{"formula": "Na1 O2 Sc1", "sg": "C2/c", "xc": "r2SCAN", "computed bandgap energy [eV]": 4.40}
{"formula": "Pt1 Zn2 Zr1", "sg": "Fm3̄m", "xc": "r2SCAN", "formation energy [eV per atom]": -0.59}
{"formula": "Cu1 N1 Ti2", "sg": "P6₃/mmc", "xc": "r2SCAN", "density ρ [g/cc]": 5.81, "formation energy ΔEcp relative to the most competing phases [meV/atom]": 111, "cohesive energy [eV per atom]": 5.50, "total density of states (TDOS) at EF [per eV per atom]": 0.42}
{"formula": "LaRhIn2", "sg": "Cmcm", "lab value": "volume = 22.85 Å³/atom (diffraction)", "xc": "r2SCAN", "volume per atom [Å^3/atom]": 23.2}
{"formula": "As1 Cd1 K1", "sg": "P4/nmm", "xc": "r2SCAN", "density ρ [g/cc]": 4.54, "formation energy ΔEcp relative to the most competing phases [meV/atom]": -102, "cohesive energy [eV per atom]": 2.16}
{"formula": "DyBi3O6", "sg": "R-3", "xc": "r2SCAN", "density ρ [g/cc]": 8.52, "formation energy ΔEcp relative to the most competing phases [meV/atom]": 72}
{"formula": "Ba1 O3 Sb1", "sg": "Fm3̄m", "lab value": "smallest direct gap = 2.54 eV (breathing-distorted cubic perovskite, powder, 300 K, diffuse reflectance spectroscopy)", "xc": "HSE06", "computed bandgap energy [eV]": 1.45}
{"formula": "H2 O3 Si2", "sg": "P321", "xc": "r2SCAN+rVV10", "self-trapping energy EST of a hole [eV]": 1.02, "position of the hole polaron level relative to the valence band edge [eV]": 3.45}